1. CuAl8 [I4/mmm], +2% biaxial strain in the (001) plane: r²SCAN+rVV10 (remark: doubtful) E_strain 7.872 meV/atom
2. C15 TaV2 [Fd-3m]: LDA density of states N(E) averaged over approximately EF ± 0.2 eV 1.444 states/eV per atom, arithmetic mean of the Voigt and Reuss shear moduli 40.28 GPa, Young's modulus (Voigt–Reuss–Hill average) 114.0 GPa, elastic stiffness coefficient c11 288.4 GPa, elastic stiffness coefficient c12 192.8 GPa, elastic stiffness coefficient c44 35.93 GPa [experiment: shear modulus = 47.8 GPa (10 K, resonant ultrasound spectroscopy); TaV2 (alloy, Im-3m): Young's modulus = 143.8 GPa (295 K, resonant ultrasound spectroscopy)]
3. cubic ZrOsCoGa [F-43m, cubic]: HSE (remark: doubtful) calculated bandgap 0.6 eV
4. rhombohedral Mn6Te5S [R3, rhombohedral], +0.8% uniaxial deformation along [11-20]: r²SCAN+rVV10 net spin moment 0.0 Bohr magnetons per atom
5. trigonal TlSnGaF6 [P3, trigonal]: HSE calculated minimum direct band gap 5.493 eV
6. rhombohedral KInI3 [R3, rhombohedral]: GGA-PBEsol (remark: without LO-TO splitting) highest phonon wavenumber at q = 0 (without LO–TO splitting) 120 cm⁻¹
7. orthorhombic InB2Al2P5 [C2221, orthorhombic]: optPBE-vdW (remark: doubtful: it includes the strain energy of another functional's geometry) formation energy -0.2 eV/atom
8. Ruddlesden-Popper distrontium stannate [I4/mmm, tetragonal], 3 GPa: CHGNet 0.3.0 (machine-learned potential) V/N 15 Å3/atom
9. orthorhombic HfV2N [Cmmm, orthorhombic]: r²SCAN mass density 9.328 g/cm³, ⟨dNN⟩ 2.065 Å, cell length a 4.497 Å, b-axis length 7.975 Å, lattice constant c 2.922 Å, average distance from the V site to its 2 nearest neighbors 2.003 Å
10. LaY2Co2B2P3 [I4/mmm]: GGA-PBEsol V/N 17 Å3/atom
11. CrPdP [P-62m], spins up-up-down: GGA-PBEsol ⟨dNN⟩ 2.401 Å
12. lonsdaleite-type elemental tin: GGA-PBEsol V/N 35 Å3/atom [experiment: Sn (I41/amd): volume = 27.05 Å³/atom (diffraction)]
13. tetragonal NbCo4Mo5 [P4/mmm, tetragonal]: r²SCAN spin polarization P close to the Fermi level 8.73 %, maximum spin magnetic moment on a single atom 1.794 μ_B
14. monoclinic CrMn2I6 [C2/m, monoclinic]: HSE maximum spin magnetic moment on a single atom 4.626 μ_B
15. tetragonal Mo2CrNiN [P4/mmm, tetragonal], constrained to the Mo2CrPtN lattice: TPSS density of states N(E) averaged over approximately EF ± 0.2 eV 0.970 states/eV per atom, spin polarization P close to the Fermi level 9.30 %, maximum spin magnetic moment on a single atom 1.701 μ_B
16. IrAsTe [Pca21], -2.25% uniaxial strain along [010]: r²SCAN strong-absorption onset (α = 10 μm⁻¹) 1.959 eV, reflectivity at 589 nm 47.63 %, refractive index n (λ = 589 nm) 5.342, extinction coefficient κ (λ = 589 nm) 0.763, refractive index n (λ = 193 nm) 1.657, extinction coefficient κ (λ = 193 nm) 2.681
17. orthorhombic Mg2ZrCu [Cmcm, orthorhombic]: SevenNet-l3i5 (machine-learned potential) arithmetic mean of the Voigt and Reuss shear moduli 20.06 GPa, Young's modulus (Voigt–Reuss–Hill average) 54.74 GPa, ΔE relative to I4/mmm 53.24 meV/atom, Poisson's ratio νH in the Hill approximation 0.365, longitudinal sound speed in the polycrystalline material 4.631 km s⁻¹, aggregate shear-wave velocity VS 2.138 km s⁻¹
18. trigonal Co3SiGe2 [P-3m1, trigonal]: WC density of states N(E) averaged over approximately EF ± 0.2 eV 0.893 states/eV per atom, spin polarization P close to the Fermi level -55.65 %, maximum spin magnetic moment on a single atom 0.585 μ_B
19. TeO2H2 [P4/mmm], on the lattice of TeO2F2: HSE06+D3(BJ) calculated bandgap 2.8 eV
20. orthorhombic TiMoIrSi3 [Amm2, orthorhombic]: OFR2 (remark: doubtful: it includes the strain energy of another functional's geometry) formation energy -0.3 eV/atom
21. monoclinic C2ZnN2Se2 [P21/c, monoclinic]: rVV10 formation energy 0.2 eV/atom
22. tetragonal TiAu2 [I4/mmm, tetragonal], +1.5% (110) biaxial strain: GGA-PBEsol (110) out-of-plane strain -0.903 %
23. trigonal Ba3As2S8 [P-3m1, trigonal], +0.75% (0001) biaxial strain: r²SCAN (0001) out-of-plane strain -0.241 %
24. orthorhombic NbAg2 [Immm, orthorhombic], constrained to the NbPd2 lattice: r²SCAN density of states N(E) averaged over approximately EF ± 0.2 eV 0.560 states/eV per atom, mean magnitude of the group velocity on the Fermi surface 4.139 10⁵ m/s
25. orthorhombic Hf4Ti2SiGe3 [Amm2, orthorhombic], -2.4% uniaxial deformation along [100]: GGA-PBEsol V/N 17 Å3/atom
26. orthorhombic ZrTiSi3 [Cmmm, orthorhombic]: PET-OMat-S (machine-learned potential) formation energy -0.4 eV/atom
27. rhombohedral HfPd4Sn3 [R-3m, rhombohedral]: r²SCAN-L V/N 19 Å3/atom
28. tetragonal Fe4Pt5Ni [P4/mmm, tetragonal], 3 GPa: GGA-PBEsol V/N 13 Å3/atom
29. monoclinic CoCu6Al7 [P2/m, monoclinic], -1.5% (001) biaxial strain: r²SCAN+rVV10 (remark: doubtful: the k-mesh, or the interpolation on it, may be too coarse) density of states N(E) averaged over approximately EF ± 0.4 eV 0.230 states/eV per atom
30. Y6O6TeS2 [P-31m]: HSE calculated bandgap 3.0 eV
31. cubic TiCrIrZn [F-43m, cubic], -3% strain along [001], no Poisson relaxation: WC orbital moment of the most magnetic element 0.043 μ_B
32. rhombohedral In2Ga5PSb6 [R3m, rhombohedral], constrained to the In2Ga5PAs6 lattice: r²SCAN ⟨dNN⟩ 2.467 Å, average distance from the Sb site to its 4 nearest neighbors 2.526 Å